Within G0W0 with the Bethe-Salpeter equation (from r²SCAN), Ge2O7Rb2Si2 (P-3m1, No. 164) (remark: estimated for the indirect exciton, with the direct one at 5.24 eV) is found to have a calculated optical band gap (G0W0-BSE) of 4.98 eV.

Within G0W0 with the Bethe-Salpeter equation (from r²SCAN), cesium bismuth molybdenum oxide (CsBiMo2O8) (P-3m1, No. 164) is found to have a calculated optical band gap (G0W0-BSE) of 4.30 eV, an energy of the lowest-lying direct excitonic state at the G₀W₀+BSE level of 4.36 eV and a calculated binding energy of the exciton associated with the optical gap of 1.37 eV.

Within G0W0 with the Bethe-Salpeter equation (from r²SCAN), GeLi2Se4Zn (Pc, No. 7) (remark: estimated for the indirect exciton, with the direct one at 3.25 eV) is found to have a calculated optical band gap (G0W0-BSE) of 3.17 eV. When it is measured, the band gap is 2.5 eV (powder, diffuse reflectance).

F5Hg3OTa (P1, No. 1) was studied in G0W0 with the Bethe-Salpeter equation (from r²SCAN), where its calculated optical band gap (G0W0-BSE) equals 3.66 eV, its energy of the lowest-lying direct excitonic state at the G₀W₀+BSE level equals 3.72 eV and its calculated binding energy of the exciton associated with the optical gap equals 0.49 eV.

Within G0W0 with the Bethe-Salpeter equation (from r²SCAN), Cs4S5Te (P1, No. 1) is found to have a calculated optical band gap (G0W0-BSE) of 2.34 eV, an energy of the lowest-lying direct excitonic state at the G₀W₀+BSE level of 2.34 eV and a calculated binding energy of the exciton associated with the optical gap of 0.68 eV.

magnesium gallium oxide (Mg2Ga2O5) (P21, No. 4) was studied in G0W0 with the Bethe-Salpeter equation (from r²SCAN) (remark: estimated for the indirect exciton, with the direct one at 5.36 eV), where its calculated optical band gap (G0W0-BSE) equals 5.23 eV.

sodium strontium phosphide (NaSrP) (P-62m, No. 189) was studied in G0W0 with the Wannier-Mott model (from r²SCAN) (remark: with the binding by the Wannier-Mott model), where its calculated optical band gap (G0W0-BSE) equals 2.49 eV.